* orthorhombic silver selenide (Ag2Se) (space group Cmc21, orthorhombic): HSE theoretical band gap 0.89 eV; vs measured: Ag2Se (P212121): band gap 0.2 eV (polycrystal)
* SrCa2Cl6 (space group Immm): HSE theoretical band gap 6.43 eV
* rhombohedral Ca(BF4)Br (space group R3m, rhombohedral): HSE theoretical band gap 6.33 eV
* hexagonal BaTaS3 (space group P63/mmc, hexagonal): HSE theoretical band gap 0.00 eV
* tetragonal Ce2HfO6 (space group I4/mmm, tetragonal): r2SCAN+rVV10 theoretical band gap 2.21 eV
* C2/c ferrous metasilicate clinopyroxene: r2SCAN+U theoretical band gap 2.74 eV
* tetragonal Li3SbSe4 (space group I-42m, tetragonal): HSE theoretical band gap 2.47 eV
* hexagonal ErCdGa (space group P-62m, hexagonal): HSE (remark: 4f levels left out) theoretical band gap 0.00 eV
* Rb2ReI2Br4 (space group I4/m): r2SCAN+rVV10 theoretical band gap 1.73 eV
* rhombohedral Sc2CF2 (space group R-3m, rhombohedral): DD-r2SCANH theoretical band gap 2.17 eV
* rhombohedral Fe3Ir (space group R-3m, rhombohedral): r²SCAN theoretical band gap 0.00 eV
* TlAl3TeO8 (space group R-3m): r2SCAN+rVV10 theoretical band gap 2.63 eV
* tetragonal TlCaF5 (space group P4/mmm, tetragonal): HSE theoretical band gap 3.13 eV
* cubic rubidium hexafluoroantimonate (RbSbF6) (space group Fm-3m, cubic): HSE theoretical band gap 8.04 eV
* chalcopyrite TlCuTe2: r²SCAN theoretical band gap 0.00 eV; vs measured: TlCuTe2 (phase not stated): band gap 0.9 eV
* Cu5BSe4 (space group I-42m): HSE theoretical band gap 0.91 eV